DFT results

Task: estimate the GGA-PBEsol result for monoclinic Hg4 S1 Se1 Te2 (Cm).
Answer: density 7.865 g/cm³, mean distance to the nearest neighbour 2.643 Å, lattice constant a 14.72 Å, lattice constant b 4.432 Å, lattice constant c 7.679 Å and β of the conventional cell 100.1 °

Q: What does PBE+D3(BJ) give for hexagonal Mo1 Se1 Te1 (P6_3mc) (-1.6% isotropic strain within the (0001) plane)?
A: The strain normal to the (0001) plane is 0.701 %.

Q: What does GGA-PBEsol give for M'-YTaO4 (P2/c)?
A: The lattice constant a is 5.105 Å, the lattice constant b is 5.422 Å, the lattice constant c is 5.287 Å, the density is 7.630 g/cm³, the mean distance to the nearest neighbour is 1.978 Å and the β of the conventional cell is 96.73 °.
Experiment gives it a = 5.11, c = 5.292 Å (XRD, on the paper's own axes). Experiment gives YTaO4 (M' monoclinic, P2/c) a density of 7.55 g/cm³ (lightly doped phosphor).

Task: estimate the PBE+D3(BJ) result for InBNP (P3m1).
Answer: formation energy 0.2 eV/atom

Task: estimate the GFN1-xTB (tight binding) result for hexagonal Mo1 S1 Se1 (P-6m2) (remark: doubtful: it relaxed to a cell whose proportions differ from the given one's by over 8%).
Answer: volume 19 Å³/atom

Task: estimate the LDA (VWN) result for monoclinic Cr1 Re1 S4 (P2/m).
Answer: density of states within about 0.2 eV of the Fermi level 0.374 states/eV per atom

Q: What does GGA-PBE give for orthorhombic Si1 Ti1 (Cmmm)?
A: The density of states within about 0.2 eV of the Fermi level is 0.560 states/eV per atom.

Q: What does r2SCAN+rVV10 give for cubic Ta (Im-3m)?
A: The elastic constant C44 is 79.43 GPa, the Poisson's ratio (Hill average) is 0.349, the longitudinal speed of sound in a polycrystal is 4.224 km/s, the transverse speed of sound in a polycrystal is 2.036 km/s and the elastic Debye temperature is 259.9 K.
As measured, it has a C44 of 82.5 GPa (single crystal), a Poisson's ratio of 0.34 (polycrystal, annealed, commercial purity), a longitudinal speed of sound of 4.16 km/s (polycrystal), a transverse speed of sound of 2040 m/s, or 2.04 km/s (polycrystal) and a Debye temperature of 240 K (bcc).

Task: estimate the MS2 result for tetragonal Cd5 Li2 (P4/mbm) (keeping the Li2Sn5 lattice) (remark: doubtful).
Answer: density of states within about 0.4 eV of the Fermi level 0.348 states/eV per atom

Q: What does GGA-PBEsol give for orthorhombic Ge2 Nb1 Ti1 (Pmmm) (keeping the HfTiGe2 lattice)?
A: The mean distance to the nearest neighbour is 2.680 Å and the mean distance from the Nb site to its 12 nearest neighbours is 2.912 Å.

Task: estimate the MACE-MPA-0 (machine-learned potential) result for monoclinic O4 Si1 Ti1 (C2).
Answer: shear modulus (Hill average) 21.43 GPa, Young's modulus (Hill average) 51.53 GPa, Poisson's ratio (Hill average) 0.203, longitudinal speed of sound in a polycrystal 5.208 km/s, transverse speed of sound in a polycrystal 3.180 km/s and elastic Debye temperature 396.9 K

Q: What does PBE+D3(BJ) give for WMoSe4 (P-6m2) (+3.6% shear strain between [1-100] and [11-20])?
A: The mean distance to the nearest neighbour is 2.519 Å, the shortest distance from Se to its first shell of neighbours is 2.515 Å and the longest distance from Se to its first shell of neighbours is 2.549 Å.